1. BBrCl4La4 [C2/m], (010)-oriented surface, 8.2 Å film: r²SCAN+SOC calculated Eg 0.00 eV
2. AuCoHf2 [P2_1/m], (001)-oriented surface, 12.2 Å film: HISS vacuum work function 3.07 eV
3. Au2Ag3Zn6 [C2/m]: HSE06 hybrid DFT calculated Eg 0.00 eV
4. CdZn2S3 [P63mc], Au substituting for Zn (site 2 of 2), 1 in 16: HSE06 hybrid DFT (remark: doubtful: the run may have ended in a false, metastable or unconverged electronic or spin state) calculated largest eigenvalue gap in the neighborhood of the Fermi level 2.204 eV, total magnetic moment per cell 0.000 Bohr magnetons, largest local magnetic moment (spin contribution) 0.000 Bohr magnetons
5. CsMo3S3 [P63/m], (0001) surface, 4.4 Å film: GGA-PBEsol surface formation energy 0.97 J/m^2
6. In7AsSb6 [Cm]: r2SCAN meta-GGA DOS within ~0.4 eV of EF 0.061 states/eV per atom
7. Co10HfLa [Pmmm], neutral Co vacancy defect (Vac_Co) (site 2 of 5), 24-atom cell, from the pure elements: r²SCAN+rVV10 (remark: doubtful: it includes the strain energy of another functional's geometry) defect formation energy 1.34 eV
8. tin ditelluride (SnTe2) [P-3m1], neutral antisite Te on the Sn sublattice (Te_Sn), 27-atom cell, Te-rich: PET-MAD-S 1.6 (machine-learned potential) (remark: doubtful: it includes the strain energy of another functional's geometry) defect formation energy 0.15 eV
9. CsCl-type InRh, Ag at the In position (Ag_In), 1 in 16: r2SCAN meta-GGA DOS within ~0.4 eV of EF 0.394 states/eV per atom
10. AuPd4Zn5 [P4/mmm], neutral Zn vacancy defect (Vac_Zn) (site 2 of 3), 40-atom cell, from the pure elements: GGA-PBEsol defect formation energy 1.15 eV
11. magnesium aluminum oxide (MgAl2O4) [Cmcm]: DD-PBE0 calculated Eg 8.37 eV
12. Sc3UCo6Ge2 [P3m1]: AM05 E_form -0.49 eV/atom
13. Ba2Bi2SY2 [I4/mmm]: r2SCAN meta-GGA lattice parameter a 5.222 Å, c-axis lattice parameter 17.95 Å, ρ 6.123 g/cm3, average nearest-neighbor distance 2.982 Å, shortest interatomic contact 2.611 Å
14. AgInZr6 [Pm-3], neutral Ag vacancy defect (Vac_Ag), 32-atom cell: r2SCAN meta-GGA mean radial displacement of the defect's first coordination shell (positive outward) 0.031 Å, largest displacement of a host atom 0.032 Å
15. LaNiAl [P21/c]: r2SCAN meta-GGA lattice parameter a 5.956 Å, b 6.453 Å, c-axis lattice parameter 8.182 Å
16. AgAlMg2S4 [I-42m], (100)-oriented surface, 14.2 Å film: HSE12s calculated direct band gap 2.663 eV
17. C4LaN8RbSi [I-4], neutral native Rb interstitial (Rb_i), 30-atom cell, from the pure elements: GGA-PBEsol defect formation energy 0.98 eV
18. Al2CoRu [Cmmm]: PET-OMat-S (machine-learned potential) mean atomic volume 12.7 Å³ per atom
19. La4Sn3Y [I4/mcm], (101)-oriented surface, 13.9 Å film: HSE06 hybrid DFT calculated Eg 0.00 eV
20. LaRh2P2 [I4/mmm]: r2SCAN meta-GGA calculated Eg 0.00 eV
21. rhombohedral lanthanum gallate, Ag at the Ga position (Ag_Ga), 1 in 8: MS-PBEl total magnetic moment per cell 2 Bohr magnetons, largest local magnetic moment (spin contribution) 0.754 Bohr magnetons
22. Hf3Si, (111) surface slab, about 7 Å thick: GGA-PBEsol DOS within ~0.2 eV of EF 1.212 states/eV per atom
23. Al2Au3Fe [P4/mmm]: r2SCAN meta-GGA DOS within ~0.4 eV of EF 0.440 states/eV per atom, spin polarisation in the vicinity of the Fermi level -43.76 %, largest local magnetic moment (spin contribution) 3.144 Bohr magnetons
24. Hf6C3N2O [C2/m], (100) surface, 13.7 Å film: DFT-LDA calculated Eg 0.00 eV
25. Au8NbTi [P4/m]: GGA-PBEsol bulk modulus 183 GPa
26. CuLa3N3 [P4/mmm]: HSE06 hybrid DFT DOS within ~0.4 eV of EF 0.184 states/eV per atom
27. Pt2SSeSnTe4 [Cm]: rVV10 E_form -0.28 eV/atom
28. double perovskite calcium magnesium tungstate: r2SCAN meta-GGA mean atomic volume 11.6 Å³ per atom; vs experiment: volume = 11.60 Å³/atom (293 K, diffraction)
29. TiV5 [Cmmm], (100) surface, 6.5 Å film: optB88-vdW calculated Eg 0.00 eV
30. HfSe6TiZr [P312]: HSE06+D3 mean atomic volume 24.6 Å³ per atom
31. MoW4 [I4/m]: HLE17 DOS within ~0.4 eV of EF 0.591 states/eV per atom
32. mercury(II) cyanamide (HgCN2) [P2_1/c], Bi at the Hg position (Bi_Hg), 1 in 8: rVV10 lattice parameter a 5.542 Å, b 7.383 Å, c-axis lattice parameter 6.746 Å, volumetric strain based on volume per atom 0.898 %